At the AM05 level, CaB₆ (Pm3̄m) shows a bulk modulus of 153 GPa. As measured, it has a bulk modulus of 170 GPa (powder, synchrotron XRD in a diamond anvil cell at room temperature).